1. Au3InSb2 (space group Cmcm, no. 63), [100] axis strained uniaxially by +1%: SCAN average volume per atom 22.6 Å3/atom
2. Na2InGaSe4 (space group I-4): N12-SX calculated bandgap 2.68 eV
3. NdScSb (space group I4/mmm, no. 139): r2SCAN meta-GGA average volume per atom 28.3 Å3/atom
4. Rh2CoCuAl4 (space group R-3m, no. 166): HSE06 hybrid DFT E_form -0.79 eV per atom
5. C16H12N8Te2 (space group P-1, no. 2): rVV10 average volume per atom 11.2 Å3/atom
6. FePd2Pt5 (space group I4/mmm, no. 139), at 1.5 gigapascals: DFT (PBEsol) D(E) averaged from about 0.2 eV below to about 0.2 eV above EF 1.111 states/eV per atom, near-EF spin polarization -9.71 %, largest atomic spin magnetic moment 3.194 Bohr magnetons
7. Hg8S3O2SeTe2 (space group Pmm2, no. 25): SevenNet-l3i5 (machine-learned potential) E_form -0.11 eV per atom
8. HfMnAu6 (space group C2/m, no. 12): PET-OMat-S (machine-learned potential) average volume per atom 17.8 Å3/atom
9. MgLa2FeS6 (space group R-3, no. 148): r2SCAN meta-GGA (remark: doubtful) average volume per atom 21.2 Å3/atom
10. infinite-layer SrCuO2, biaxial ε∥ = -1.2%, (100) plane: DFT-LDA D(E) averaged from about 0.2 eV below to about 0.2 eV above EF 0.174 states/eV per atom, average vF 6.825 10⁵ m/s, E_strained − E_unstrained 3.091 meV atom⁻¹, mean in-plane stress (negative in compression) -3.101 GPa
11. Mn2RuC6P6 (space group P-31m, no. 162): DFT (PBEsol) total magnetic moment per atom 0.00 Bohr magnetons per atom
12. LaZn4Ga2 (space group Cmmm, no. 65), at 5 gigapascals: DFT (PBEsol) average volume per atom 16.6 Å3/atom
13. BaMoAsO6 (space group P-31c, no. 163): PET-OMat-S (machine-learned potential) bulk modulus B0 95 GPa
14. In2Ga3Sb5 (space group Cm, no. 8): PET-OMat-S (machine-learned potential) bulk modulus B0 40 GPa
15. Ag2Cd3Sn (space group C2/m, no. 12): rSCAN D(E) averaged from about 0.2 eV below to about 0.2 eV above EF 0.307 states/eV per atom
16. WTa2Se6 (space group P-6m2, no. 187): HSEsol calculated bandgap 0.00 eV
17. Co3Cu3Al2 (space group Amm2, no. 38), +1.5% biaxial (001) strain at constant perpendicular cell length: DFT (PBEsol) total magnetic moment per atom 0.32 Bohr magnetons per atom
18. Al3Ga3S6TeSe2 (space group Cm, no. 8), +3% biaxial (001) strain at constant perpendicular cell length: DFT-LDA CBM effective mass 0.23 m₀
19. PdNi2CoIn2 (space group Cmmm, no. 65): DFT (PBEsol) average volume per atom 16.6 Å3/atom
20. PbBPO5 (space group P3121), +2.4% biaxial strain in the (10-10) plane, other dimensions held: PET-OMat-S (machine-learned potential) E_strained − E_unstrained 8.216 meV atom⁻¹, mean in-plane stress (negative in compression) 3.291 GPa
21. VMo3B4 (space group Cmc2_1, no. 36), Cmc21-ordered, unlike-pair fraction 50%: PET-OMAD-S (machine-learned potential) average volume per atom 9.9 Å3/atom
22. SrRu2Ga5 (space group Immm, no. 71): HSE12s D(E) averaged from about 0.2 eV below to about 0.2 eV above EF 0.427 states/eV per atom
23. Zn7HgSe7Te (space group P3m1, no. 156), [0001] axis strained uniaxially by -2%: TPSS calculated smallest valence-to-conduction band gap at the same k-point 0.494 eV
24. TaVO5 (space group P-1, no. 2): DFT (PBEsol) average volume per atom 11.0 Å3/atom; vs expt.: TaVO5 (Pnma): volume 16.19 Å³/atom (diffraction)
25. C2H8ZnN2O4Te2 (space group P21/c), at 8 GPa: HSE06 hybrid DFT (remark: doubtful) harmonic mean of the directional hole effective masses 0.785 m₀
26. Mg2Zn6SeSTe6 (space group Cm, no. 8): r2SCAN meta-GGA calculated bandgap 1.91 eV
27. YSc2Al2N5 (space group R3m), -1% biaxial strain in the (0001) plane: DFT (PBEsol) average volume per atom 10.5 Å3/atom
28. Ru6PtNi2 (space group P-3m1), at 6 GPa: DFT (PBEsol) D(E) averaged from about 0.2 eV below to about 0.2 eV above EF 1.238 states/eV per atom
29. Li2MgC2O6 (space group R-3, no. 148): DFT (PBEsol) lowest Γ-point phonon frequency excluding acoustic modes (imaginary reported as negative) 118.9 cm-1
30. UPd2Sn2 (space group I4/mmm, no. 139): r2SCAN meta-GGA average volume per atom 22.3 Å3/atom
31. Pr2SeH4 (space group R-3m, no. 166): MACE-MPA-0 (machine-learned potential) Hill shear modulus 47.94 GPa, isotropic Young's modulus in the Voigt–Reuss–Hill (VRH) scheme 118.3 GPa, elastic stiffness c11 162.3 GPa, elastic stiffness c12 45.15 GPa, elastic stiffness c13 28.25 GPa, elastic stiffness c33 141.4 GPa
32. LaPt4Ag (space group F-43m, no. 216): HSE06 hybrid DFT lowest Γ-point phonon frequency excluding acoustic modes (imaginary reported as negative) 68.76 cm-1